trigonal AlIn2P2As (space group P3m1), -1.6% biaxial strain in the (0001) plane | GFN1-xTB (tight binding) | volume per atom: 24.3 Å³ per atom
triclinic PtHf3Se8 (space group P1), -1% biaxial strain in the (001) plane | SevenNet-l3i5+D3(BJ) (machine-learned potential) | volume per atom: 22.8 Å³ per atom
orthorhombic SrSiOSe2 (space group P212121) | SOGGA | volume per atom: 22.5 Å³ per atom
thoreaulite (SnTa2O6), +1% uniaxial strain along [010] | PBEsol | volume per atom: 12.9 Å³ per atom [experiment: unstrained SnTa2O6 (Cc): volume = 12.85 Å³/atom (diffraction)]
tetragonal FeMnNbSc (space group P42/mmc), +4.5% biaxial strain in the (001) plane | AM05 | volume per atom: 15.0 Å³ per atom
Fe2Ni12InGa (space group I4/mmm) | PET-OMat-S (machine-learned potential) | volume per atom: 11.6 Å³ per atom
monoclinic ordered In0.6Al0.2Ga0.2P0.2As0.8 (space group C2), -4.5% biaxial strain in the (100) plane | PET-MAD-S 1.6 (machine-learned potential) | volume per atom: 24.4 Å³ per atom
LaTlInBiSe4 (space group P2/m) | PET-MAD-S 1.6 (machine-learned potential) | volume per atom: 30.9 Å³ per atom